First-principles data

PET-OMat-S (machine-learned potential) gives ordered YCo₄Ga₀.₅Al₀.₅ (Cmmm) a G_VRH of 57.98 GPa and a Hill Young's modulus EH of 149.8 GPa.

DFT-PBEsol predicts that ordered Zr₀.₅Ti₀.₅Si (Pmc2₁) has a heat of formation of -0.9 eV/atom.

PBE+D3(BJ) gives HfZrF8 (P2) (remark: without LO-TO splitting) a highest-frequency Γ mode without LO–TO splitting of 544 cm⁻¹.

PW91 predicts that ordered Ta₀.₅Nb₀.₅As₀.₅P₀.₅ (Imm2) (-1.2% isotropic strain within the (010) plane) has an average DOS within approximately ±0.2 eV of the Fermi level of 0.143 states/eV per atom.

PET-OMat-S (machine-learned potential) gives Cu2SbBr (R-3m) a heat of formation of 0.0 eV/atom.

HSE06@PBE gives BaSrZrSnO₆ (I4̄) a computed band-gap energy of 5.6 eV.

DFT-PBE gives SnGe5Se2Te4 (Cm) (-1% uniaxial strain along [001]) a directionally averaged hole effective mass (harmonic mean) of 0.246 m₀, an E_strain of 0.755 meV/atom and a uniaxial tensile stress (negative in compression) of -0.863 GPa.

SevenNet-0 (machine-learned potential) predicts that ordered Si₀.₅Sn₀.₅ (Cm) ([010] axis strained by +1.5%, remaining dimensions unchanged) has an E_strain of 1.194 meV/atom and a uniaxial tensile stress (negative in compression) of 0.931 GPa.

DFT (r2SCAN) gives ordered SrZr₀.₅Hf₀.₅O₃ (P4/mmm) (external pressure of 4 GPa) an electron effective mass of 0.50 m₀.

PET-OMat-S (machine-learned potential) predicts that Ni₃Ag₂Cu₇ (P4̄m2) (remark: without LO-TO splitting) has a highest-frequency Γ mode without LO–TO splitting of 246 cm⁻¹.

DFT (LDA) gives WCu (P4/mmm) a computed band-gap energy of 0.0 eV.

DFT-PBE gives Cs₂PbSnI₆ (Pmc2₁) (under biaxial strain of +1.5% in the (001) plane, other dimensions fixed) an electron effective mass of 0.51 m₀.

DFT (LDA) gives La₂TiVO₆ (Fm3̄m) a lattice parameter along the a axis of 7.681 Å, a density of 6.928 g/cm³ and an average nearest-neighbor distance ⟨dNN⟩ of 2.073 Å.

DFT-PBE predicts that lead palladium oxide (PbPdO₂) (Imma) (-0.75% uniaxial deformation along [001]) has a computed band-gap energy of 0.0 eV.

In the lab, LiCl (rock-salt, Fm-3m) shows a band gap of 9.5 eV (approximate). GLLB-SC predicts that wurtzite lithium chloride has a computed band-gap energy of 10.2 eV.

Experimentally, TaC (Fm-3m) has a shear modulus of 216 GPa (room-temperature experiment of Brown et al. 1966) and a Young's modulus of 537 GPa (room-temperature experiment of Brown et al. 1966). DFT-PBE predicts that tantalum monocarbide (TaC) (P6₃mc) has an average DOS within approximately ±0.4 eV of the Fermi level of 0.425 states/eV per atom, a G_VRH of 62.25 GPa, a Hill Young's modulus EH of 170.8 GPa, a stiffness matrix element C11 of 305.3 GPa, a stiffness matrix element C12 of 181.6 GPa and a stiffness matrix element C13 of 190.9 GPa.

DFT-PBEsol gives LuInGa₂O₆ (P3̄m1) (with the lattice vectors of ScInGa₂O₆) an average nearest-neighbor distance ⟨dNN⟩ of 1.973 Å and a Lu-site bond length averaged over the 6 nearest neighbours of 2.171 Å.

PET-MAD-S 1.6 (machine-learned potential) gives dolomite-type MgCdC2O6 (R-3) (-1.5% biaxial strain in the (0001) plane, other dimensions held) an E_strain of 4.711 meV/atom and a ⟨σ∥⟩ (tension positive) of -5.083 GPa.

DFT-PBEsol predicts that TaNbCN (P3m1) (+0.5% isotropic strain within the (0001) plane) has an average DOS within approximately ±0.2 eV of the Fermi level of 0.417 states/eV per atom and an average band velocity magnitude at EF of 4.555 10⁵ m/s.

DFT-PBEsol predicts that HfZrTi2N4 (Pmmm) has an average DOS within approximately ±0.2 eV of the Fermi level of 0.399 states/eV per atom, a G_VRH of 178.3 GPa, a Hill Young's modulus EH of 441.4 GPa, a Poisson's ratio (Voigt–Reuss–Hill average) of 0.237, a speed of sound (longitudinal, polycrystalline) of 7.918 km s⁻¹ and a polycrystalline shear wave velocity of 4.646 km s⁻¹.

DFT (r2SCAN) predicts that Ti5Cr2N7 (C2/m) (C2/m order with 48% unlike pairs) has an average DOS within approximately ±0.4 eV of the Fermi level of 0.377 states/eV per atom, a spin polarisation near the Fermi level of -15.15 % and a highest spin moment of any atom of 2.315 Bohr magnetons.

DFT-PBE gives Bi3Sb (Cm) (+2.25% uniaxial strain along [100], other dimensions held) an average nearest-neighbor distance ⟨dNN⟩ of 3.050 Å, a shortest Sb–neighbor distance in the first coordination shell of 3.028 Å and a maximum first-shell Sb–neighbour separation r_max of 3.039 Å.

DFT (r2SCAN) predicts that CoPt₂NiGe₄ (Pm) has a lattice parameter along the a axis of 5.421 Å, a b-axis lattice constant of 3.582 Å, a lattice parameter c of 6.061 Å, a density of 11.26 g/cm³, an average nearest-neighbor distance ⟨dNN⟩ of 2.383 Å and a lattice angle β of the conventional cell of 90.26 deg.

DFT-PBEsol predicts that InNiBr3 (Pnma) has a heat of formation of -0.6 eV/atom.